compound & space group & case & functional & remark & cell volume per atom [Å³/atom] & experiment \\
\hline
InNbO$_{3}$ & No. 99 & - & PBEsol & doubtful: it relaxed to a cell whose proportions differ from the given one's by over 8% & 15.0 & - \\
niobium monoxide & No. 221 & - & r2SCAN+D3(BJ) & - & 12.4 & volume = 12.44 Å³/atom (diffraction) \\
CB$_{4}$Cl$_{6}$O & No. 160 & at 1.5 GPa & HSE06+D3(BJ) & - & 19.3 & CB4Cl6O (R3m) at ambient pressure: volume = 22.69 Å³/atom (292 K, diffraction) \\
D022 TaPd$_{3}$ & - & +2.4% uniaxial strain along [100] & EAM (force field) & - & 15.7 & unstrained TaPd3 (I4/mmm): volume = 15.01 Å³/atom (diffraction) \\
Al$_{3}$P$_{2}$Bi & No. 115 & - & r2SCAN0 & - & 23.6 & - \\
Pd$_{3}$Pt$_{5}$In$_{4}$ & No. 2 & - & HSE06 & - & 16.6 & - \\
CsCl$_{2}$ & No. 139 & - & r2SCAN & - & 39.5 & - \\
BaMnCoP2 & I-4m2 & - & r2SCAN & - & 17.9 & - \\
molybdenum mononitride & No. 194 & at 1.5 GPa & PET-OMat-S (machine-learned potential) & - & 10.0 & MoN (P63mc) at ambient pressure: volume = 10.01 Å³/atom (diffraction) \\
Zr$_{3}$Ga & No. 221 & - & PET-MAD-S 1.6 (machine-learned potential) & - & 20.5 & - \\
La$_{3}$BiO$_{3}$ & No. 12 & - & GAM & - & 23.6 & - \\
SrZnCdF$_{6}$ & No. 149 & +2% biaxial strain in the (0001) plane & PBEsol & - & 15.4 & - \\
Au$_{3}$InSb & No. 187 & - & r2SCAN & - & 22.3 & - \\
Zr$_{2}$CrMnFe$_{2}$ & No. 12 & - & SevenNet-0 (machine-learned potential) & - & 14.6 & - \\
Hf$_{2}$Ir & No. 139 & - & r2SCAN+D3(BJ)+SOC & - & 18.3 & - \\
Nb$_{2}$AgC & No. 194 & - & MS-PBEl & - & 15.1 & - \\